Computed values

| Formula | Space group | Case | Method | Remark | Result | experiment |
|---|---|---|---|---|---|---|
| In2Ga3As3Sb2 | Cm | (010) slab, 8.5 Å thick | GGA-PBEsol | - | conduction band minimum below the vacuum level 3.91 eV | - |
| CaRuNiSi2 (calcium ruthenium nickel silicide) | I-4m2 | - | r2SCAN meta-GGA | - | electronic density of states near the Fermi level (within about 0.4 eV) 0.389 states/eV per atom | - |
| Mo-Ru compound Mo8Ru | I4/mmm | (110) slab, 19.8 Å thick | HISS | - | electronic density of states near the Fermi level (within about 0.2 eV) 0.589 states/eV per atom | - |
| Cd3ZnS2Se2 | Cmm2 | neutral Zn_Cd (site 1 of 2), 32-site supercell, all Δμ = 0 relative to the elemental phases | GGA-PBEsol | - | formation energy E_f -0.20 eV | - |
| SrCuGa2Al | I-4m2 | (100) surface, 10.5 Å film | MS-B86bl | - | work function 3.55 eV | - |
| MgCd2S3 (magnesium cadmium sulfide) | Immm | Se_S (site 2 of 2), 1 out of 15 | PET-OMat-S (machine-learned potential) | - | energy of substitution 0.22 eV | - |
| LaScPt2O8 (lanthanum scandium platinum oxide) | P-1 | - | GGA-PBEsol | - | electronic density of states near the Fermi level (within about 0.4 eV) 0.489 states/eV per atom | - |
| CdSn3Se4 (cadmium tin selenide) | P4/mmm | - | HSE06 hybrid DFT | - | electronic density of states near the Fermi level (within about 0.2 eV) 0.047 states/eV per atom | - |
| clinopyroxene MgGeO3 | - | Pt_Mg (site 1 of 2), 1 out of 8 | LDA+U | doubtful | calculated widest gap in the density of states around EF 1.136 eV | undoped MgGeO3 (Pbca): optical gap 5.68 eV (polycrystal, 295 K, diffuse reflectance) |
| CaRuO3 (calcium ruthenium oxide) | P6_322 | In_Ca, 1 out of 6 | MS-PBEl | - | electronic density of states near the Fermi level (within about 0.4 eV) 0.525 states/eV per atom | - |
| Co-Ni-Cu compound CoNi2Cu | I4/mmm | (100) slab, 7.0 Å thick | GGA-PBEsol | - | electronic density of states near the Fermi level (within about 0.2 eV) 1.386 states/eV per atom; spin polarization P close to the Fermi level -74.17 %; maximum atom-resolved spin moment 1.894 μ_B | - |
| Fe-Ir compound Fe3Ir | R-3m | neutral V_Ir, 32 atoms/cell | PBEsol+DMFT | - | maximum PM-phase persistent d-shell moment 2.394 μ_B; maximum equal-time d-shell moment 2.706 μ_B | - |
| Nb-V-Pt compound NbV4Pt5 | P4/mmm | Au_Pt (site 3 of 3), 10% Au-doped | DFT-LDA | - | electronic density of states near the Fermi level (within about 0.4 eV) 0.878 states/eV per atom | - |
| In4ClI3 | Cmmm | neutral I_Cl, 32-site supercell, all Δμ = 0 relative to the elemental phases | GGA-PBEsol | doubtful: the cell's symmetry or starting geometry may have kept it from a lower structure | formation energy E_f 0.32 eV | - |
| La3Cu | Imm2 | neutral Cu vacancy, 36-atom cell | HSE12s | - | electronic density of states near the Fermi level (within about 0.4 eV) 0.950 states/eV per atom | - |
| La-Au-In-Ga compound La2Au4InGa3 | P-4m2 | neutral V_Au (site 3 of 3), 30-site supercell, all Δμ = 0 relative to the elemental phases | r²SCAN+SOC | doubtful: it includes the strain energy of another functional's geometry | formation energy E_f 1.68 eV | - |
| HfV2B6 (hafnium vanadium boride) | P6/mmm | (10-10) slab, 18.2 Å thick | r2SCAN meta-GGA | - | E_surf 3.44 J/m2 | - |
| Zr2Mo2C3 (zirconium molybdenum carbide) | R3m | neutral V_Mo (3-fold site), 28-site supercell, all Δμ = 0 relative to the elemental phases | OFR2 | doubtful: it includes the strain energy of another functional's geometry | formation energy E_f 2.51 eV | - |
| Sb4SeTe5 | - | neutral Sb_Te (site 1 of 3) in a sheet, 20 atoms/cell | AM05 | - | calculated widest gap in the density of states around EF 0.621 eV; calculated energy of the lowest unoccupied state relative to the highest occupied state 0.000 eV | - |
| Ti-Ni-Bi compound Ti6NiBi2 | P31m | neutral O_i, 27-site supercell, all Δμ = 0 relative to the elemental phases | HSE06 hybrid DFT | doubtful: it includes the strain energy of another functional's geometry | formation energy E_f -4.13 eV | - |
| Ag-Pd compound Ag5Pd3 | C2/m | - | PET-MAD-S 1.6 (machine-learned potential) | - | formation energy -0.04 eV atom⁻¹ | - |
| Ta-Pt compound TaPt | - | (110)-oriented slab, thickness ≈ 9 Å, indexed as {11-22} in the underlying hexagonal cell, Cu substituted for the outermost Pt | HSE06 hybrid DFT | - | work function 4.32 eV | - |
| Y2Cu2O5 (yttrium copper oxide) | C2/m | (100) slab, 11.5 Å thick | PBEsol+DMFT | - | maximum PM-phase persistent d-shell moment 0.500 μ_B; maximum equal-time d-shell moment 0.916 μ_B; quasiparticle mass enhancement factor m*/mb 2.483 | - |
| WMo8 | I4/mmm | (101) surface, 8.9 Å film | r2SCAN meta-GGA | - | E_surf 3.47 J/m2 | - |
| Ti-Ni-Al compound TiNiAl2 | Cmcm | - | r2SCAN meta-GGA | - | electronic density of states near the Fermi level (within about 0.2 eV) 0.518 states/eV per atom | - |
| V-Au compound V2Au3 | P4/nmm | (110) slab, 7.0 Å thick | GGA-PBEsol | not the ground state; doubtful: the cells may be in different spin or electronic states, so their differences needn't come from the stated change | magnetic moment 0.55 Bohr magnetons per atom | - |
| In2Ga4P5As | P3m1 | Cd_Ga (site 2 of 4), 1 out of 16 | HSE06 hybrid DFT | doubtful | total spin moment per cell 0.000 μ_B; maximum atom-resolved spin moment 0.000 μ_B | - |
| La2ZnIrO6 (lanthanum zinc iridium oxide) | P2_1/c | (010) slab, 5.7 Å thick | vdW-DF-C09 | - | maximum atom-resolved spin moment 0.532 μ_B | - |
| WReS4 | - | I substituting for S (site 3 of 4) in a sheet, 1 in 24 | DFT-LDA | doubtful: a missing or small moment may come from starting with too little spin, or none | work function 5.74 eV | - |
| Pd-In compound PdIn | C2/m | (100) slab, 6.6 Å thick | HISS | - | work function 4.30 eV | - |
| Ti-Nb-Rh-In compound TiNbRh6In4 | I4/mmm | - | r²SCAN+rVV10 | doubtful: it includes the strain energy of another functional's geometry | formation energy -0.56 eV atom⁻¹ | - |
| Mg-Ti-Rh compound MgTi2Rh3 | P4/mmm | neutral V_Ti, 24 atoms/cell | r2SCAN meta-GGA | - | electronic density of states near the Fermi level (within about 0.4 eV) 0.435 states/eV per atom | - |